Calculated properties

Crystal	Space group	Functional	Remark	Energy of formation [eV per atom]	experiment
Li2NbSbO6	R3	LAK	doubtful: it includes the strain energy of another functional's geometry	-2.36	-
Hf2VTiN4	Cmmm	PBEsol	-	-1.65	-
MoNbCN	P4/mmm	PBEsol	-	-0.49	-
Ga2Cu	P-3m1	PET-OMat-S (machine-learned potential)	-	-0.01	-
Fe3Co	Pmm2	rSCAN	doubtful: it includes the strain energy of another functional's geometry	0.58	-
Pb3GeSn2	Cm	RPBE	doubtful: it includes the strain energy of another functional's geometry	0.16	-
SrGa2TiO6	R32	r2SCAN	-	-2.46	-
ThCo5	P6/mmm	PET-OMat-S (machine-learned potential)	-	-0.13	formation enthalpy -102 kJ/mol (high-temperature direct synthesis calorimetry)
Sc2MnO3S	P-6m2	PBE	doubtful: it includes the strain energy of another functional's geometry	-2.42	-
ordered MoS0.75Se1.25	P3m1	SevenNet-l3i5 (machine-learned potential)	doubtful: it includes the strain energy of another functional's geometry	-0.72	-
Lu3Fe6Ni2Tl	P63/mmc	PBE	-	-0.07	-
Au3CuSn4	P2/m	LDA	doubtful: it includes the strain energy of another functional's geometry	-0.17	-
MnFePd3Ni3	P4mm	MACE-MPA-0 (machine-learned potential)	-	-0.12	-
NaZn2In2	I4/mmm	PET-OMat-S (machine-learned potential)	-	-0.01	-
InGaAl4N6	Cm	TPSS	doubtful: it includes the strain energy of another functional's geometry	-1.01	-
CuGa2Al3O8	P1	BLYP	doubtful: it includes the strain energy of another functional's geometry	-2.36	-
ordered In0.5Ga0.5Sb0.25As0.75	Pm	MACE-MPA-0+D3(BJ) (machine-learned potential)	-	-0.19	-
SnZnO2	R3m	r²SCAN+rVV10	doubtful: it includes the strain energy of another functional's geometry	-1.27	-
SrNi2Ge2	I4/mmm	rSCAN	doubtful: it includes the strain energy of another functional's geometry	-0.52	-
CoRh4Al5	P4/m	PBE	doubtful: it includes the strain energy of another functional's geometry	-0.96	-
Li2AgVF6	P21/c	PBE+U	-	-2.81	-
InAl2Sb3	Imm2	PBEsol	doubtful: it includes the strain energy of another functional's geometry	-0.08	-
InGa3NSb3	R3m	PBE	-	0.08	-
Mn4PtNi5	P4/mmm	PBE	-	-0.06	-
MgHgZn4S6	R3m	PBEsol	-	-0.76	-
ordered Ge0.875Sn0.125	P3m1	MACE-MPA-0 (machine-learned potential)	-	0.03	-
GdCo4As2	P42/mnm	PBE+U	-	-0.47	-
Mn3WO6	R3	PBE	doubtful: it includes the strain energy of another functional's geometry	-1.85	-
Pb3Si	P-4m2	r2SCAN	-	0.33	-
Pt2Pb7Sn	Cm	PET-OMAD-S (machine-learned potential)	-	-0.14	-
SnSi4Ge5	I-4m2	LDA	-	0.06	-
Hf2Nb2TaC5	R3m	PBE	doubtful: it includes the strain energy of another functional's geometry	-0.80	-